[HSE06] SrAs2P (space group C2/m): calculated E_gap = 0.1 eV
[HSE06] C6H7N3OS (space group P-1): calculated E_gap = 3.1 eV
[HSE06] NpBr4 (space group P2/c): calculated E_gap = 2.3 eV
[HSE06] CsRb3Ag2Sb2 (space group Pm): calculated E_gap = 1.7 eV
[r2SCAN] AgPtGaO4 (space group Imma): calculated E_gap = 1.1 eV
[HSE06] Ba2Pd2Si (space group Fdd2): calculated E_gap = 0.0 eV
[HSE06] RaLaFeO4 (space group I4mm): calculated E_gap = 3.6 eV
[r2SCAN+rVV10] Rb2CaEuBi2 (space group P-4m2): calculated E_gap = 0.3 eV
[r2SCAN] Ba2Sr (space group I4/mmm): calculated E_gap = 0.0 eV
[HSE06] Ba2IrO4 (space group P4/mmm): calculated E_gap = 2.4 eV; vs measured: Ba2IrO4 (I4/mmm): band gap = 0.11 eV (film, 295 K, optical absorption edge)
[HSE06] BaCuPS4 (space group I-4): calculated E_gap = 3.1 eV
[HSE06] Ba2AmIrO6 (space group Fm-3m): calculated E_gap = 0.0 eV
[HSE06] RbPbIF2 (space group Cmcm): calculated E_gap = 4.2 eV
[r2SCAN+rVV10] C14H8S4 (space group Cc): calculated E_gap = 2.0 eV
[HSE06] Ca2CoNbO6 (space group P21/c): calculated E_gap = 3.6 eV
[HSE06] C26H22N2O10S2 (space group P-1): calculated E_gap = 3.3 eV
[HSE06] Ra3Y2Cu2PtO10 (space group C2/m): calculated E_gap = 3.3 eV
[r2SCAN+rVV10] C9H10F6O5 (space group P21): calculated E_gap = 5.2 eV
[HSE06] K2Po5 (space group C2/m): calculated E_gap = 0.0 eV
[GW (G0W0@r2SCAN)] PtGeSe4 (space group C2/m): calculated E_gap = 1.1 eV
[HSE06] LaSb2P (space group Pm): calculated E_gap = 0.0 eV
[HSE06] TeOF2 (space group P21): calculated E_gap = 5.7 eV
[r2SCAN+rVV10] C27H33N3O5 (space group P1): calculated E_gap = 3.1 eV
[HSE06] Ba2CdUS5 (space group Cmc21): calculated E_gap = 2.1 eV
[GW (G0W0@r2SCAN)] CrPS4 (space group C2/m): calculated E_gap = 2.3 eV; vs measured: optical gap = 1.4 eV (optical absorption edge)
[HSE06] C6H8CoO4 (space group P2/c): calculated E_gap = 5.2 eV
[HSE06] TlReOCl4 (space group C2/m): calculated E_gap = 1.0 eV
[r2SCAN+rVV10] BaGa2Br8 (space group P2/c): calculated E_gap = 3.7 eV
[r2SCAN] Sc4Cu3Zn (space group Pmmm): calculated E_gap = 0.0 eV
[HSE06] Li2MnBr4 (space group Cmmm): calculated E_gap = 4.5 eV
[HSE06] GdAlO3 (space group Pm-3m): calculated E_gap = 4.5 eV; vs measured: GdAlO3 (Pnma): optical gap = 7.08 eV (host exciton energy)
[HSE06] Li2ThSb2 (space group P-3m1): calculated E_gap = 0.8 eV